DFT results

* hexagonal intermetallic MgAg3Zn3 (No. 176), (0001)-oriented surface, 9.0 Å film: optPBE-vdW density of states within about 0.2 eV of the Fermi level 0.417 states/eV per atom
* Ta4Ni3 (Cmmm), neutral Ni-on-Ta antisite (14-fold site), 28-atom cell, Ni-rich: PET-OMat-S (machine-learned potential) formation energy -0.15 eV
* cubic Y2O3, W substituting for Y (W_Y) (site 2 of 2), 1 in 16: HSE06 calculated widest gap near the Fermi level 3.316 eV, calculated gap between filled and empty levels 1.940 eV, net spin moment of the cell 3 μB [observed: undoped Y2O3 (bixbyite, Ia-3): band gap = 5.5 eV]
* tetragonal intermetallic Nb5Cu (No. 123), (110)-oriented surface, 7.0 Å film: HSE06 density of states within about 0.2 eV of the Fermi level 0.794 states/eV per atom
* orthorhombic barium copper oxide Ba2Cu3O5 (No. 71), (010)-oriented surface, 5.9 Å film: BEEF-vdW (remark: doubtful: it includes the strain energy of another functional's geometry) surface energy 0.72 J/m²
* tetragonal intermetallic Ti4MoCo3 (No. 123): rMS-RPBEl density of states within about 0.4 eV of the Fermi level 0.973 states/eV per atom
* orthorhombic lanthanum nickel antimonide La2NiSb (No. 62), (010)-oriented surface, 4.5 Å film: r²SCAN surface energy 1.05 J/m²
* TbAu2Si2 (I4/mmm), (100) surface, 6.4 Å film: PBEsol net magnetic moment 1.17 μB per atom
* monoclinic Pb3S2I2 (No. 12), (001)-oriented surface, 16.2 Å film: HISS+SOC calculated band gap 1.87 eV
* orthorhombic silver cobalt fluoride AgCoF4 (No. 65), (010)-oriented surface, 3.6 Å film: HSE06 (remark: not the ground state) calculated band gap 2.80 eV
* orthorhombic ordered In0.375Ga0.625As (No. 42), Sb substituting for As (Sb_As) (next to 4 Ga), 1 in 16: RS-DDH calculated widest gap near the Fermi level 0.478 eV, calculated gap between filled and empty levels 0.478 eV
* rhombohedral intermetallic Co2NiAl (No. 160), Ru substituting for Co (Ru_Co) (next to 9 Co and 3 Ni), 25% Ru: PBEsol+DMFT largest lasting moment of a d shell in the paramagnet 0.621 μB, largest instantaneous moment of a d shell 1.603 μB
* tetragonal intermetallic Hf4ZnGa (No. 124): PET-OMat-S (machine-learned potential) formation energy -0.24 eV per atom
* triclinic tantalum tin selenide Ta2Sn3Se10 (No. 2), Bi substituting for Sn (Bi_Sn) (site 1 of 2), 1 in 6: PET-OMat-S (machine-learned potential) (remark: doubtful: it includes the strain energy of another functional's geometry) substitution energy 0.43 eV
* Ru5Pt4 (I4/mmm), (001) surface, 3.8 Å film: LDA calculated band gap 0.00 eV
* rhombohedral titanium gold carbide Ti2Au2C (No. 166), (10-11)-oriented surface, 5.2 Å film: PBEsol density of states within about 0.2 eV of the Fermi level 0.529 states/eV per atom